We ran optB88-vdW on the MnFe<sub>3</sub>(010) surface (Cmmm, #65) (3.9 Å film) (remark: doubtful) and found that its surface energy σ is 2.8 J/m². When a neutral As vacancy (site 1 of 2) in Ga2PAs (Cm) (32-atom cell, from the pure elements) is calculated with PBEsol+D3(BJ) (remark: doubtful: it includes the strain energy of another functional's geometry), the E<sub>form</sub> is 3.5 eV. We ran PBEsol on Pb<sub>Cr</sub> in WCr<sub>2</sub>P<sub>3</sub> (P-6m2, #187) (1 in 8) and found that its D(E) averaged from about 0.4 eV below to about 0.4 eV above E<sub>F</sub> is 0.610 states/eV per atom. When Sr2HfZrO6 (P4/mmm) is calculated with PET-MAD-S 1.6 (machine-learned potential), the second-order elastic constant C<sub>44</sub> is 79.47 GPa and the maximum zone-centre vibrational frequency of the computational cell is 841.8 cm⁻¹. We ran MACE-MPA-0 (machine-learned potential) on Zn<sub>2</sub>SeTe (P2, #3) and found that its cell volume per atom is 24 Å^3/atom. We ran SCAN on a neutral Mg vacancy in MgGa3 (P63/mmc) (24-atom cell, Mg-rich) (remark: doubtful: it includes the strain energy of another functional's geometry) and found that its E<sub>form</sub> is 0.5 eV. We ran PBEsol on ZrSnO<sub>4</sub> (P-3m1, #164) and found that its calculated width of the largest electronic gap close to E<sub>F</sub> is 2.074 eV and its calculated highest occupied to lowest unoccupied eigenvalue gap is 2.074 eV. When beta-trigermanium tetranitride is calculated with PET-OMAD-S (machine-learned potential), the cell volume per atom is 12 Å^3/atom. When the hcp metallic rhodium(0001) surface (10.8 Å film) is calculated with PBEsol, the surface energy σ is 2.3 J/m². When the barium dihydride(100) surface (Pnma, #62) (9.9 Å film) is calculated with PBEsol, the E<sub>vac</sub> − E<sub>CBM</sub> is 2.0 eV. We ran RPBE on vanadium(III) nitride (P6<sub>3</sub>/mmc, #194) and found that its D(E) averaged from about 0.2 eV below to about 0.2 eV above E<sub>F</sub> is 0.531 states/eV per atom and its mean Fermi velocity ⟨v<sub>F</sub>⟩ is 2.600 10⁵ m/s. When Cu<sub>3</sub>ZnO<sub>4</sub> (Pmmm, #47) is calculated with PBE+U, the calculated band gap is 0.0 eV. When ThRhGa (P-62m) is measured, a = 7.214, c = 4.044 Å (Fe2P type). When ThRhGa (P-62m, #189) is calculated with r2SCAN, the lattice parameter a is 7.182 angstrom, the unit cell dimension c is 4.093 angstrom, the density is 11.03 g/cm3, the average nearest-neighbor distance is 2.794 angstrom and the shortest interatomic distance is 2.644 angstrom. We ran PBEsol on the Cu<sub>2</sub>Al<sub>3</sub>(001) surface (Immm, #71) (6.9 Å film) and found that its D(E) averaged from about 0.2 eV below to about 0.2 eV above E<sub>F</sub> is 0.292 states/eV per atom. When the wurtzite aluminium nitride(10-10) surface (P6<sub>3</sub>mc, #186) (10.8 Å film) is calculated with PBEsol, the average nearest-neighbor distance is 1.846 angstrom, the extent of the slab's atomic coordinates along the surface normal is 8.937 angstrom and the shortest interatomic distance is 1.775 angstrom. When the neutral C interstitial in Ta2WMoP4 (No. 38) (24-atom cell, from the pure elements) is calculated with r2SCAN+D3(BJ)-ATM (remark: doubtful: it includes the strain energy of another functional's geometry), the E<sub>form</sub> is 3.5 eV. Measurements on TeO2 (P41212) find an optical gap of 3.69 eV (from a Tauc plot for an indirect gap, at room temperature, by diffuse reflectance, on a powder). When the (001) surface of TeO2 (P43212) (9.3 Å film) is calculated with PBE+D3, the calculated band gap is 2.4 eV. When an isolated sheet of ZrSSe (P3m1, #156) (5 layers) is calculated with PBE+D3(BJ), the E<sub>vac</sub> − E<sub>CBM</sub> is 5.3 eV. As measured, bulk HfO2 (monoclinic, P21/c) has a band gap of 5.8 eV. When the (001) surface of monoclinic HfO2 (P21/c) (5.2 Å film) is calculated with HSEsol (remark: doubtful: the cells may differ in a second way, such as a distortion that only some of them made, so their differences needn't come from the stated change), the calculated band gap is 5.8 eV. In the lab, TiO2 (Pbca) shows a band gap of 3.2 eV (brookite, direct). We ran HSE06 on brookite titanium(IV) oxide (Pbca, #61) and found that its calculated band gap is 3.8 eV. When AuAlSn2 (P-3m1) is calculated with MACE-MPA-0 (machine-learned potential), the E<sub>f</sub> is -0.1 eV per atom. When the GaAlN<sub>2</sub>(100) surface (Pmn2<sub>1</sub>, #31) (4.8 Å film) is calculated with PBE, the E<sub>vac</sub> − E<sub>CBM</sub> is 3.9 eV. When Ga<sub>Si</sub> (site 1 of 2) in HfSiC<sub>2</sub> (P3m1, #156) (1 in 18) is calculated with r2SCAN+rVV10, the energy of substitution is 1.8 eV. We ran PBEsol on the indium(II) selenide(001) surface (Pnnm, #58) (4.1 Å film) and found that its ionization energy is 5.4 eV. When v<sub>Ga</sub><sup>0</sup> in MnGa<sub>4</sub> (Im-3m, #229) (30-atom cell, Mn-rich) is calculated with PBE, the E<sub>form</sub> is 1.0 eV. When Si6CGe5 (Cm) is calculated with SevenNet-0 (machine-learned potential), the cell volume per atom is 19 Å^3/atom. We ran PBE on Tl<sub>2</sub>As<sub>2</sub>TiS<sub>6</sub> (P-3, #147) and found that its cell volume per atom is 25 Å^3/atom. Experiment gives Zn (P63/mmc) a volume of 15.21 Å³/atom (diffraction). When hcp Zn (P63/mmc) is calculated with CHGNet 0.3.0 (machine-learned potential), the cell volume per atom is 15 Å^3/atom. We ran r2SCAN on H<sub>i</sub><sup>0</sup> in luzonite AlGa<sub>3</sub>As<sub>4</sub> (64-atom cell, from the pure elements) (remark: doubtful) and found that its E<sub>form</sub> is 2.0 eV. We ran PBEsol on SnSi<sub>2</sub> (I4/mmm, #139) and found that its lattice parameter a is 3.335 angstrom, its unit cell dimension c is 10.18 angstrom, its density is 5.128 g/cm3, its average nearest-neighbor distance is 2.667 angstrom and its shortest interatomic distance is 2.512 angstrom. When the IrSn<sub>4</sub>(001) surface (Ccce, #68) (12.6 Å film) is calculated with PBEsol, the average nearest-neighbor distance is 2.668 angstrom, the extent of the slab's atomic coordinates along the surface normal is 11.48 angstrom and the shortest interatomic distance is 2.577 angstrom. When v<sub>Al</sub><sup>0</sup> (site 3 of 3) in GaAl<sub>3</sub>O<sub>6</sub> (Cm, #8) (30-atom cell, from the pure elements) is calculated with MACE-MPA-0 (machine-learned potential), the E<sub>form</sub> is 12.7 eV.